First-principles data

At the DFT-HSE06 level, Pb3CdTe4 (space group R-3m) shows a volume of 32.8 Å³/atom.
At the DFT-r2SCAN level, Ag5In4 (space group P-1) shows a volume of 20.1 Å³/atom.
According to DFT-r2SCAN, In2Ga2P3Sb (space group Cm) has a volume of 25.1 Å³/atom.
At the PET-OMat-S (machine-learned potential) level, ScRu2CoGa4 (space group R-3m) shows a volume of 14.5 Å³/atom.
At the DFT-r2SCAN level, SrSnSeS (space group Cm) shows a volume of 28.5 Å³/atom.
According to PET-OMat-S (machine-learned potential), Be2Si2NAs3 (space group C2) has a volume of 15.9 Å³/atom.
When Ta2O5 (Pmmm) is measured, the volume is 12.73 Å³/atom (diffraction). According to BLYP, Ta2O5 (space group Pbam) has a volume of 18.0 Å³/atom.
At the DFT-r2SCAN level, MgZnGa4Se6Te2 (space group C2) shows a volume of 26.6 Å³/atom.
At the PET-MAD-S 1.6 (machine-learned potential) level, Au3AgIn3Sn (space group Pmm2) shows a volume of 21.3 Å³/atom.
According to DFT-r2SCAN, MgCdTeS (space group Cm) has a volume of 28.9 Å³/atom.
According to DFT-PBEsol, Ba5Se2S2Te (space group Cm) has a volume of 35.1 Å³/atom.
At the PET-OMat-S (machine-learned potential) level, CoNi2Al4 (space group C2/m) shows a volume of 13.1 Å³/atom.
At the BEEF-vdW level, PdIrTe3 (space group Cmc21) shows a volume of 24.3 Å³/atom.
At the DFT-PBEsol level, V4SiSb2 (space group I4/mcm) shows a volume of 15.7 Å³/atom.
According to r²SCAN+D3(BJ), MgHg2Te3 (space group Cc) has a volume of 34.2 Å³/atom.
At the PET-OMat-S (machine-learned potential) level, Ba2Cu2CoO2Se2 (space group I4/mmm) (remark: doubtful: it relaxed to a cell whose proportions differ from the given one's by over 8%) shows a volume of 18.9 Å³/atom.
At the DFT-r2SCAN level, NaCu4Se4 (space group P-3m1) shows a volume of 19.4 Å³/atom.
At the vdW-DF2 level, CrCo3 (space group Pm-3m) shows a volume of 11.2 Å³/atom.
According to DFT-PBEsol, Fe2Pt2PdMn3 (space group C2/m) has a volume of 13.3 Å³/atom.
According to DFT-PBEsol, Zr2VCoCu2 (space group C2/m) has a volume of 14.6 Å³/atom.
At the HSE06+D3(BJ) level, HfZrTaTe6 (space group Cm) shows a volume of 26.4 Å³/atom.
According to DFT-r2SCAN, Cd2Zn3STe4 (space group R3m) has a volume of 29.2 Å³/atom.
As measured, SrO (Fm-3m) has a volume of 17.01 Å³/atom (diffraction). According to DFT-r2SCAN, rock-salt SrO (space group Fm-3m) has a volume of 17.2 Å³/atom.
According to DFT-PBEsol, Sr4Au2N (space group I4/mmm) has a volume of 28.5 Å³/atom.
According to r²SCAN+D4, Sr2CuSi2O7 (space group P-421m) has a volume of 13.8 Å³/atom.
According to DFT-r2SCAN, CsKPt2O4 (space group Amm2) has a volume of 22.8 Å³/atom.
At the DFT-PBEsol level, Ti3Fe3AsP2 (space group P-62m) shows a volume of 12.4 Å³/atom.
At the PET-OMAD-S (machine-learned potential) level, NbVMo3 (space group Cmcm) shows a volume of 15.2 Å³/atom.
According to DFT-r2SCAN, TaRu3 (space group P63/mmc) has a volume of 14.5 Å³/atom.
According to DFT-HSE06, SiSn (space group C2) has a volume of 26.5 Å³/atom.
When BiFeO3 (R3c) is measured, the volume is 12.47 Å³/atom (295 K, diffraction). According to DFT-r2SCAN, BiFeO3 (space group R-3c) has a volume of 12.0 Å³/atom.
According to DFT-r2SCAN, MgAu4Zn2Al (space group R-3m) has a volume of 16.1 Å³/atom.